According to G0W0 with spin-orbit coupling, strontium metatantalate (Pnma) has a calculated band gap of 5.32 eV. When it is measured, the band gap is 4.4 eV (powder, diffuse-reflection absorption spectroscopy).
According to r²SCAN, Rh24Co23MoAs24 (Pm) (remark: the magnetic order is undecided) has a maximum atomic magnetic moment μ_max of 1.13 Bohr magnetons, a magnetic polarization J of 0.24 T, an abs((N_↑ − N_↓)/(N_↑ + N_↓)) at EF of 43 % and an energy advantage of parallel spin alignment over the best alternative arrangement of 0.0 meV per magnetic atom.
At the linear response in r2SCAN level, GaMo2C MAX phase (P63/mmc) shows a λep (r2SCAN) of 0.86.
At the r²SCAN level, the GeMoO4 (301) surface (I41md) shows a surface energy of 1.09 J/m^2.